1. (010)-oriented baddeleyite-type NbNO surface (P2_1/c), 7.5 Å film: DFT-PBEsol surface energy 2.93 J/m²
2. A15 Nb3Os: DFT-PBE density of states within about 0.4 eV of the Fermi level 0.682 states/eV per atom
3. (0001)-oriented trigonal Te surface, 9.9 Å film: DFT-PBE work function 4.57 eV [lab value: Te (P3121): work function = 4.95 eV]
4. TiNbRu2 (P4/mmm): MACE-MPA-0 (machine-learned potential) (remark: without LO-TO splitting) top optical phonon 279 cm⁻¹
5. ordered Hf0.8Ti0.2Se2 (C2/m), 2D slab, 2 layers: PBE+D3(BJ) electron affinity 5.28 eV
6. (110)-oriented LaIrP surface (I4_1md), 4.4 Å film: DFT-r2SCAN mean distance to the nearest neighbour 2.455 Å, distance between the film's outermost nuclei 3.018 Å, shortest distance between two atoms 2.208 Å
7. (100)-oriented tetragonal HfO2 surface, 8.8 Å film: HSE06@PBE calculated smallest direct gap 4.914 eV [lab value: bulk HfO2 (phase not stated): smallest direct gap = 5.9 eV]
8. (110)-oriented TiTaGe2Si2 surface (F222), 6.3 Å film: DFT-PBEsol work function 4.62 eV
9. ordered MgI1.75Br0.25 (P3m1): PBE0@PBE calculated band gap 5.17 eV
10. Mg4SnSiGe2O12 (P1): SevenNet-l3i5 (machine-learned potential) transverse speed of sound in a polycrystal 3.392 km/s, elastic Debye temperature 501.0 K
11. PdTa2S5Se (Cm), sheet, 1 layer: PBE+D3(BJ) cleavage energy 0.52 J/m²
12. Ga3As2Sb (P3m1), Ge substituting for Sb, 1 in 4: RPBE (remark: doubtful: it includes the strain energy of another functional's geometry) substitution energy 0.38 eV
13. portlandite CaH2O2, 2D slab, 3 layers: SevenNet-0+D3(BJ) (machine-learned potential) cleavage energy 0.49 J/m²
14. GeSiN2O (P2_1), sulfur-for-nitrogen substitution (S_N) (next to 1 Ge and 2 Si), 12.5% S: DFT-PBEsol net spin moment of the cell 1 μB, largest spin moment on one atom 0.135 μB
15. alpha-Ti (P63/mmc), (11-20) surface, 7.2 Å film: MACE-MPA-0 (machine-learned potential) surface energy 1.85 J/m² [lab value: Ti (P63/mmc): mean surface energy = 1.7 J/m²]
16. (100)-oriented MgFeF4 surface (Cmmm), 13.3 Å film: DFT-PBEsol ionization potential 5.42 eV